DFT results

* Tl2SnAs2O6 [R-3m]: r²SCAN+rVV10 volume per atom 16.0 A^3/atom
* TiO2-II [Pbcn]: r²SCAN volume per atom 10.2 A^3/atom; vs experiment: TiO2 (P42/mnm): volume = 10.39 Å³/atom (diffraction)
* Eu₂CdTl [Fm3̄m, no. 225]: r²SCAN+rVV10 volume per atom 29.6 A^3/atom
* In₂AsSe [P3̄m1, no. 164], without spin polarization: r²SCAN+rVV10 volume per atom 29.1 A^3/atom
* Ba₂₄TiSi₇O₄₀ [I4̄m2, no. 119]: r²SCAN0 volume per atom 16.6 A^3/atom
* UPt8 [I4/mmm]: r²SCAN volume per atom 16.3 A^3/atom
* YScAl [P63/mmc]: r²SCAN volume per atom 24.1 A^3/atom
* Er₂Zr₃Sn₄ [P6₃/mcm, no. 193]: r²SCAN volume per atom 23.8 A^3/atom
* BiTaO₄ [P1̄, no. 2]: r²SCAN+rVV10 volume per atom 13.4 A^3/atom; vs experiment: BiTaO4 (Pnna): volume = 13.72 Å³/atom (diffraction)
* Sc₃SnN₂ [P6₃/mmc, no. 194]: r²SCAN+rVV10 volume per atom 14.9 A^3/atom
* Cd₂GeS₄ [I4̄2m, no. 121]: r²SCAN volume per atom 25.4 A^3/atom
* SrAu₂GeSe₄ [I222, no. 23]: r²SCAN+rVV10 volume per atom 26.4 A^3/atom
* Bi2O2Te [I4/mmm]: HSE volume per atom 20.1 A^3/atom
* ordered MgTe₀.₂₅Se₀.₇₅ [R3m, no. 160]: r²SCAN+rVV10 volume per atom 27.8 A^3/atom
* BaSm₅Al₃Si₉ON₂₀ [P1, no. 1]: r²SCAN volume per atom 12.3 A^3/atom
* NdCr2Si2C [P4/mmm]: r²SCAN volume per atom 14.5 A^3/atom